Hf3ZrTi2N6 in P-1, neutral Ti-on-Hf antisite defect (Ti_{Hf}) (site 1 of 2), 24-atom cell, μ_i = μ_i(pure element) | PET-OMAD-S (machine-learned potential) | formation energy 0.1 eV
silica (SiO2) in I-4, (110) facet, 12.5 Å thin film | optB88-vdW | ionization energy 8.3 eV; vs experiment: SiO2 (amorphous): ionisation energy = 9.4 eV
Ga3PAs2 in Imm2, (100) facet, 4.0 Å thin film | r²SCAN+D3(BJ)-ATM | ionization energy 5.6 eV
ordered Sc0.5Al0.5N in Pna21, (010) facet, 6.8 Å thin film | DFT-LDA | calculated band gap 2.7 eV
GaAl4P5 in Imm2, neutral Ga interstitial, 30-atom cell, from the pure elements | DFT (PBEsol) | formation energy 3.1 eV
half-Heusler TiNiSi | PET-OMat-S (machine-learned potential) | lowest optical phonon at the zone centre (negative if imaginary) 292.8 cm⁻¹
In3Ga3AsP5 in Cm | PBE+D3(BJ) (remark: doubtful: it includes the strain energy of another functional's geometry) | energy of mixing from InGaAs2 and InGaP2 in the R3m structure 11.16 meV/atom
molybdenum mononitride (MoN) in P63/mmc, neutral N-site vacancy (V_{N}), 32 atoms/cell | DFT-LDA | density of states within about 0.4 eV of the Fermi level 0.410 states/eV per atom
gallium nitride (GaN), thin film exposing the (110) face, thickness of about 10 Å, with substitution of the outermost Ga by In | DFT (PBEsol) | ionization energy 4.8 eV
ordered Hf0.5Zr0.5Se2 in P21/m, two-dimensional structure, 2-layer stack | HSE06@PBE (remark: doubtful: the step to a band edge, which was taken from another method's bands, may not hold here) | calculated band gap 1.1 eV
HfNbS4 in P-3m1 | rVV10 | density of states within about 0.4 eV of the Fermi level 0.354 states/eV per atom
2H-aluminum phosphide, (10-10) facet, 10.0 Å thin film | HSE06@PBE | calculated band gap 2.6 eV; vs experiment: bulk AlP (zincblende, F-43m): band gap = 2.45 eV (298 K, indirect)
Pt3S2Se4 in P3m1 | r²SCAN+D3(BJ) | density of states within about 0.4 eV of the Fermi level 0.136 states/eV per atom
alpha-molybdenum disilicide, (001) facet, 11.7 Å thin film | vdW-DF-cx | calculated band gap 0.0 eV
Al4Hf2C5 in C2/m, substitutional Mo on the Hf site (Mo_{Hf}), site fraction 1/6 | LAK | density of states within about 0.4 eV of the Fermi level 0.176 states/eV per atom
In2AlAs2Sb in P3m1, (11-20) facet, 6.5 Å thin film | MACE-MPA-0 (machine-learned potential) | surface energy 0.5 J/m²
tetragonal gamma-lithium aluminate, neutral O-site vacancy (V_{O}), 32 atoms/cell | HSE06@PBE | calculated widest gap near the Fermi level 4.612 eV | calculated gap between filled and empty levels 4.612 eV
Hf3TiN4 in Pm-3m, Zr substituting for Ti, 1 in 4 | MACE-MPA-0 (machine-learned potential) | substitution energy 0.0 eV
Al2Ni in P-3m1, (11-20) facet, 9.7 Å thin film | DFT (PBEsol) | mean distance to the nearest neighbour 2.402 Å | distance between the film's outermost nuclei 8.462 Å | shortest distance between two atoms 2.315 Å
HfZrV2S8 in P1 | mBJ | calculated band gap 0.4 eV
vacancy-ordered double perovskite Rb2TiCl6 in Fm-3m, (111) surface, 11.8 Å film | WC | electron affinity 4.4 eV
Ga2S2Se in Imm2, (100) surface, 3.7 Å film | DFT (PBE) | electron affinity 3.6 eV
wurtzite-derived magnesium germanium nitride | PET-MAD-S 1.6 (machine-learned potential) | formation energy -0.8 eV per atom
ordered Sb2S0.5Se2.5, neutral S-on-Se antisite defect (S_{Se}) (site 1 of 3) in a sheet, 20 atoms/cell | DFT (PBE) | ionization energy 5.5 eV
TiMoRh3Co3 in P4mm, neutral Mo-site vacancy (V_{Mo}), 32 atoms/cell | r2SCAN meta-GGA (remark: doubtful) | net spin moment of the cell 16.56 μB | largest spin moment on one atom 1.707 μB
In2GaTe3 in P-3m1, substitutional Sn on the In site (Sn_{In}), 25% Sn-doped | optB88-vdW | density of states within about 0.4 eV of the Fermi level 0.423 states/eV per atom
Y2In in P63/mmc, (11-20) facet, 10.6 Å thin film | vdW-DF-C09 | calculated band gap 0.0 eV
bismuth oxyselenide (Bi2O2Se) in I4/mmm | DFT (PBEsol) | lattice constant a 3.874 Å | lattice constant c 12.15 Å | density 9.635 g/cm³ | mean distance to the nearest neighbour 2.504 Å | shortest distance between two atoms 2.315 Å; vs experiment: a = 3.88, c = 12.16 Å (tetragonal layered)
Mg2ZnCl6, Br substituting for Cl (next to 1 Mg and 2 Zn) in a sheet, 1 in 18 | MACE-MPA-0 (machine-learned potential) | substitution energy 0.4 eV
zirconium ditelluride (ZrTe2) in P-3m1, two-dimensional structure, 1 layer thick | PBE+D3(BJ) | work function 4.8 eV
ordered Ga0.75Al0.25As in Cm, (010) facet, 6.1 Å thin film | HSE06@PBE | ionization energy 5.5 eV
NiSbS in P213, (001) surface, 8.9 Å film | r2SCAN meta-GGA | density of states within about 0.2 eV of the Fermi level 0.455 states/eV per atom